Computed values

We ran SevenNet-0 (machine-learned potential) on Sc2OS2 (P4/nmm) (+1.2% biaxial strain in the (001) plane) and found that its cell volume per atom is 17.8 Å³ per atom. We ran mBJ on Al5As3Se3 (#25) (at 1.5 GPa) and found that its hole effective mass mh* harmonically averaged over directions is 1.068 m₀. Experimentally, unstrained CuLaOTe (P4/nmm) has a band gap of 2.4 eV (powder, optical measurement). When CuLaOTe (#129) (on the lattice of CuInOTe) is calculated with HSE, the calculated minimum direct energy gap is 2.000 eV. When a 2D form of GaB3N2P2 is calculated with vdW-DF3-opt2 (remark: doubtful), the CBM depth below vacuum is 3.74 eV. When sulfurous dichloride (SOCl2) (#14) (at 1 GPa) is calculated with N12, the calculated minimum direct energy gap is 3.773 eV. When In3GaAs3Sb (#38) is calculated with r²SCAN, the enthalpy of formation is -0.35 eV per atom. We ran GGA-PBEsol on barium cobalt oxide (BaCoO2) (#129) (remark: not the ground state) and found that its enthalpy of formation is -1.68 eV per atom. In experiments on SnS2 (CdI2 type (C6), P-3m1), the smallest direct gap is 2.88 eV (direct transition, optical absorption). When 4H-tin(IV) sulfide (#186) is calculated with HSE06+D3, the calculated minimum direct energy gap is 2.538 eV and the median photon energy of the optical transitions is 6.754 eV. When C5H8Te3 (#15) (at 6 GPa) is calculated with r2SCAN+rVV10, the cell volume per atom is 11.3 Å³ per atom. We ran MACE-MPA-0 (machine-learned potential) on Zr5Cu3 (P4/mmm) (remark: without LO-TO splitting) and found that its maximum zone-center phonon frequency (no LO-TO splitting) is 180 cm-1. When Br (Cmce) (at 1 GPa) is calculated with r2SCAN+rVV10 (remark: doubtful), the hole effective mass mh* harmonically averaged over directions is 2.517 m₀. When Pt2S2SeTe (P21/m) (at 2 GPa) is calculated with rMS-RPBEl, the average DOS within approximately ±0.4 eV of the Fermi level is 0.250 states/eV per atom. We ran r2SCAN+D3(BJ) on NbSnS2Se2 (#164) and found that its average DOS within approximately ±0.2 eV of the Fermi level is 0.357 states/eV per atom. We ran GGA-PBEsol on lithium orthothiostannate (Li4SnS4) (#121) and found that its lowest zone-center optical phonon frequency (negative if imaginary) is 88.08 cm-1, its one-third of the trace of the high-frequency dielectric tensor is 4.301, its directionally averaged long-wavelength refractive index is 2.074 and its refractive index difference ne − no is 0.044. When C8H4As2 (#14) is calculated with HSE06+D3, the calculated Eg is 2.31 eV. When yttrium scandium indium nitride (YSc2In2N5) (#160) (+1.5% uniaxial strain along [0001]) is calculated with GGA-PBEsol, the hole effective mass mh* harmonically averaged over directions is 0.411 m₀, the energy relative to the unstrained structure is 2.561 meV/atom and the uniaxial tensile stress (negative in compression) is 4.635 GPa. We ran PET-MAD-S 1.6 (machine-learned potential) on CuGa2PS2 (#119) and found that its lowest zone-center optical phonon frequency (negative if imaginary) is 76.75 cm-1. When SrZrFe4Ge4 (C2/m) (spins ferromagnetic) is calculated with LDA, the magnetic moment per atom is 0.65 μB/atom. Experiment gives unstrained MoGe2 (Pnma) a volume of 15.65 Å³/atom (diffraction). We ran SG4 on beta-MoGe2 (I4/mmm) (+1.2% biaxial strain in the (100) plane) and found that its cell volume per atom is 15.0 Å³ per atom. We ran HSE06@PBE on indium tungsten oxide (In6WO12) (#148) (+3.6% uniaxial strain along [0001], other dimensions held) and found that its calculated minimum direct energy gap is 3.405 eV. We ran PET-OMat-S (machine-learned potential) on the Ta-Nb-Ru compound TaNb4Ru5 (#10) (+2.4% uniaxial strain along [001]) and found that its cell volume per atom is 16.2 Å³ per atom. We ran MVS on the Cr-Pt compound CrPt3 (#139) (no spin) and found that its average DOS within approximately ±0.4 eV of the Fermi level is 1.480 states/eV per atom. We ran r²SCAN on the Ca-Ir-Pb compound Ca2Ir3Pb (#166) and found that its mass density is 12.07 g/cm3, its average nearest-neighbor distance is 2.894 Å, its cell length a is 5.560 Å, its cell parameter along the c axis is 13.32 Å and its average Pb-site bond length (6 nearest neighbors) is 2.739 Å. We ran SCAN+rVV10 on silver cadmium gallium oxide (AgCd2GaO4) (#40) (remark: doubtful: it includes the strain energy of another functional's geometry) and found that its ΔE relative to the I-42m configuration is 44.49 meV/atom. When La4In5S13 (Pbam) is calculated with GGA-PBEsol, the bulk modulus B is 72 GPa. We ran GGA-PBEsol on the Ba-Zn-Pb compound BaZnPb2 (#139) (+1.5% uniaxial strain along [110]) and found that its cell volume per atom is 28.8 Å³ per atom. We ran HSE on Sr2RhAl (R3m) (remark: doubtful: it includes the strain energy of another functional's geometry) and found that its enthalpy of formation is -0.51 eV per atom. When LaAlHfO5 (C2/c) is calculated with MACE-MPA-0 (machine-learned potential) (remark: without LO-TO splitting), the maximum zone-center phonon frequency (no LO-TO splitting) is 748 cm-1. We ran GGA-PBEsol on TiRuSi (Pnma) (-2% uniaxial strain along [010]) (remark: doubtful: the average over energy may be far from the value at the Fermi level itself, and can even change the other way) and found that its average DOS within approximately ±0.4 eV of the Fermi level is 0.631 states/eV per atom. When Fe5Pt4Ni (P4/mmm) (+0.75% uniaxial strain along [001]) is calculated with HSE12s, the calculated Eg is 0.00 eV. When Rh4NiCu5 (P3m1) (-1% biaxial strain in the (0001) plane) is calculated with GGA-PBEsol, the spin polarisation in the vicinity of the Fermi level is -13.47 %, the maximum local spin moment is 0.642 Bohr magnetons, the energy relative to the unstrained structure is 3.371 meV/atom and the mean in-plane stress (negative in compression) is -4.646 GPa. When N2Se3O2 (#15) is calculated with rev-vdW-DF2 (remark: doubtful), the average DOS within approximately ±0.4 eV of the Fermi level is 0.119 states/eV per atom.